Computed values

K2AgNbS4 (Fddd, #70) was studied in DFT (r2SCAN), where its formation enthalpy equals -1.19 eV per atom. natroxalate (Na2C2O4) was studied in hybrid DFT (HSE06), where its calculated bandgap equals 5.18 eV. Within DFT (r2SCAN), ordered inverse spinel MgGa2O4 (P4122, #91) is found to have a static dielectric constant of 9.6. In the lab, MgGa2O4 (spinel, Fd-3m) shows a static permittivity of 9.3 (maximum value among ceramics). Within DFT (r2SCAN), the (011) face of double perovskite LiLa2RuO6 (remark: may be polar) is found to have a specific surface energy of 1.12 J m⁻². AgCuCdSnSe4 (I-4, #82) (temperature: 300) was studied in Boltzmann equation in the hybrid HSE06, where its average lattice thermal conductivity at 300 K from the Boltzmann transport equation (HSE06) equals 2.12 W/(m K), its κL along the lowest-κ direction at 300 K (HSE06, BTE) equals 1.83 W/(m K), its κL anisotropy (max/min) at 300 K from the HSE06 phonon BTE equals 1.24 and its mean relative phonon linewidth at 300 K (HSE06) equals 5.3 %. Within hybrid DFT (HSE06), MgZn2Se3 (Cmc21) is found to have a calculated minimum vertical gap between the valence and conduction bands of 2.82 eV, a ρ of 4.48 g/cm³ and an energy relative to competing phases of 9 meV per atom. Pm2Se3 (Pnma) was studied in hybrid DFT (HSE06), where its κ_lat (a axis, 300 K, HSE06 BTE) equals 1.82 W/(m K), its lattice contribution to the thermal conductivity along b at 300 K (Boltzmann transport, HSE06 hybrid functional) equals 2.85 W/(m K), its HSE06 κph(300 K) along the crystallographic c axis from the Peierls–Boltzmann equation equals 1.78 W/(m K), its phonon mean-free-path at a normalised accumulated thermal conductivity of 0.5 at 300 K (Peierls–Boltzmann equation, HSE06) equals 13.6 nm, its average isotopically pure lattice thermal conductivity at 300 K (BTE, HSE06) equals 2.18 W/(m K) and its HSE06-BTE ratio of four-phonon to total scattering for heat-conducting modes at T = 300 K equals 8.0 %. ScSnH (Pnma, #62) was studied in DFT (r2SCAN), where its net magnetization equals 0.00 μ_B/atom. Within r²SCAN+U, AgZn3V4O12 (R-3, #148) (remark: the magnetic order is undecided) is found to have a highest magnetic moment on any atom of 0.81 μ_B, a saturation magnetic polarisation Js of 0.18 T and a lowest energy among non-FM spin configurations, referenced to FM of 0.0 meV per magnetic atom. Within DFT (r2SCAN), CaAgSi2 (Cmcm, #63) is found to have a bulk modulus K of 77 GPa. zinc blende BeTe (temperature: 300) was studied in Boltzmann equation in the hybrid HSE06, where its average lattice thermal conductivity at 300 K from the Boltzmann transport equation (HSE06) equals 87.10 W/(m K), its κL along the lowest-κ direction at 300 K (HSE06, BTE) equals 87.10 W/(m K), its κL anisotropy (max/min) at 300 K from the HSE06 phonon BTE equals 1.00, its mode-averaged relative phonon linewidth ⟨Γ/ω⟩ (HSE06 + BTE, 300 K) equals 0.18 % and its coherence fraction κC/κL at 300 K (HSE06, BTE) equals 0.24 %. Within r²SCAN+rVV10, Ca2SBr2 (P-3m1, #164) is found to have a r2SCAN-BTE phonon thermal conductivity at 300 K, maximised over all directions of 6.04 W/(m K). Within r²SCAN+rVV10, ordered Sr0.75Ca0.25O (Cmmm, #65) is found to have an atomic volume of 16.2 Å³ per atom. A15 Mo3Ga was studied in DFT (r2SCAN), where its net magnetization equals 0.00 μ_B/atom. Within Boltzmann equation in r²SCAN, with Sc's mass set to 27, spinel ZnSc2S4 (temperature: 300, grain: 20, mass of: Sc, mass: 27.0) is found to have an orientationally averaged lattice thermal conductivity κ_lat with boundary scattering in 20 nm grains and the mass of one element changed (r²SCAN-BTE, T = 300 K) of 2.68 W/(m K). monoclinic LaPO4 was studied in DFT (r2SCAN), where its formation enthalpy equals -3.31 eV per atom. In the lab, it shows a formation enthalpy of -1994 kJ/mol (powder, 298 K, oxide melt solution calorimetry). BaCaCrF7 (P21/c, #14) was studied in hybrid DFT (HSE06) (remark: without scattering by spins), where its κ_lat (a axis, 300 K, HSE06 BTE) equals 0.87 W/(m K), its lattice contribution to the thermal conductivity along b at 300 K (Boltzmann transport, HSE06 hybrid functional) equals 0.99 W/(m K), its HSE06 κph(300 K) along the crystallographic c axis from the Peierls–Boltzmann equation equals 1.06 W/(m K), its average isotopically pure lattice thermal conductivity at 300 K (BTE, HSE06) equals 0.97 W/(m K) and its maximum directional lattice thermal conductivity κ_lat at T = 300 K (BTE with HSE06 force constants) equals 1.08 W/(m K). NaHf3S6 (P-3m1, #164) was studied in r²SCAN+rVV10, where its transport spin polarization (negative if minority spins dominate) equals 0.00 %, its √⟨v_F²⟩ equals 4.52 10⁵ m/s, its smallest unscreened plasma frequency for any polarisation direction equals 0.22 eV, its electron mean free path–resistivity product λρ_0 equals 33.3 10⁻¹⁶ Ω m², its product of bulk resistivity and mean free path along the most favourable axis equals 22.2 10⁻¹⁶ Ω m² and its plasma energy along the a direction equals 3.24 eV. Ba3Bi2NbO9 (C2/m, #12) was studied in r²SCAN+rVV10, where its formation enthalpy equals -2.54 eV per atom. luzonite-type In0.75Ga0.25As (P-43m, #215) was studied in r²SCAN+rVV10, without spin-orbit coupling, at 300 K, where its electron effective mass for density of states calculations equals 0.02 m0 and its hole density-of-states effective mass equals 1.49 m0. CaY2Te4 (P2/m) (temperature: 300, mass of: Ca, mass: 127.6) was studied in Boltzmann equation in the hybrid HSE06, with Ca's mass set to 127.6, where its relative coherence contribution to the lattice thermal conductivity at 300 K (BTE, HSE06, mass of one element modified) equals 3.87 %, its four-phonon scattering fraction for heat-carrying phonons at 300 K (BTE, HSE06, one element's mass changed) equals 7.4 %, its phonon mean free path at 50% cumulative lattice thermal conductivity at 300 K (BTE, HSE06, one element's mass changed) equals 18.0 nm, its κL along a at 300 K (HSE06 BTE, one element's mass changed) equals 2.82 W/(m K), its b-axis lattice thermal conductivity κ_lat at 300 K with mass substitution on one element (HSE06, phonon BTE) equals 3.14 W/(m K) and its HSE06 phonon thermal conductivity in the c direction at 300 K from the Boltzmann transport equation with the mass of one atomic species changed equals 2.12 W/(m K). Gd3WO6(BO3) (P63, #173) was studied in DFT (r2SCAN), where its bulk modulus K equals 134 GPa. Within DD-RSH-CAM with spin-orbit coupling, ordered Mg0.5Hg0.5O (R-3m, #166) is found to have a calculated lowest direct band-to-band transition energy minus band gap in DD-RSH-CAM of 0.51 eV. MgMnF5 (P-1, #2) was studied in r²SCAN+U, where its net magnetization equals 0.00 μ_B/atom.